formula	symmetry	system	expt.	theory	result
TaRuP	F-43m	-	-	DFT-r2SCAN	total magnetic moment per atom 0.00 Bohr magnetons per atom
Sn₂TeI₂	R3̄m	-	-	HSE06+D3	calculated energy band gap 1.13 eV
SrCd₂As₂	P3̄m1	-	-	r2SCAN+rVV10	V/N 25.4 Å^3/atom
chalcopyrite copper indium ditelluride	-	-	electron mass 0.16 m_e (density-of-states, from fit to transport data, fit to electrical data), hole mass 0.78 m_e (single crystal, density-of-states mass from hole concentration against temperature)	DFT-r2SCAN	conduction-band density of states effective mass 0.06 mₑ; electron effective mass in the lightest direction 0.066 mₑ; m*e along the heaviest axis 0.074 mₑ; vertical energy gap from the conduction band edge to the next band up 1.08 eV; hole density-of-states effective mass 1.518 mₑ; effective hole mass mh* along the direction of smallest mass 0.516 mₑ
Ca2MgWO6	R3	-	-	DFT (LDA)	total magnetic moment per atom 0.00 Bohr magnetons per atom
stannous sulfide	Cmc2₁	-	SnS (Pnma): cohesive energy 682 kJ/mol, or 3.53 eV per atom (heats of formation); SnS (herzenbergite, Pnma): density 5.197 g/cm³ (calculated from X-ray cell)	r2SCAN+rVV10	density 5.04 g/cm³; formation energy with respect to competing phases 87 meV per atom; E_coh per atom 3.71 eV/atom
bismuth(III) chloride	Cmcm	-	-	r2SCAN+D4	conduction-band density of states effective mass 0.69 mₑ; minimum CB to CB+1 separation ΔE_min around the CBM 0.92 eV; electron effective mass in the lightest direction 0.35 mₑ; m*e along the heaviest axis 1.93 mₑ; vertical energy gap from the conduction band edge to the next band up 1.06 eV; hole density-of-states effective mass 9.22 mₑ
CsWO2(AsO4)	Fddd	temperature: 300	-	DFT-PBEsol	maximum directional κ_lat at room temperature from the phonon BTE with PBEsol force constants 0.95 W/(m·K); average lattice thermal conductivity of the isotopically pure crystal at room temperature (BTE, PBEsol) 0.78 W/(m·K); τ_4ph⁻¹/τ_tot⁻¹ of heat-carrying modes (300 K, BTE, PBEsol) 35 %; phonon mean free path at 50% cumulative lattice thermal conductivity at room temperature (BTE, PBEsol) 2.8 nm
ReRhPt	Pnma	-	-	DFT (LDA)	V/N 13.9 Å^3/atom
CuBeAl	Imma	-	-	r2SCAN, from the optical spectrum	ωp,intra 6.02 eV
Mg3SiO	Pm-3m	-	-	DFT-HSE06	V/N 14.7 Å^3/atom
BaLaNb₂O₆	Fm3̄m	-	-	DFT-r2SCAN	heat of formation -3.05 eV/atom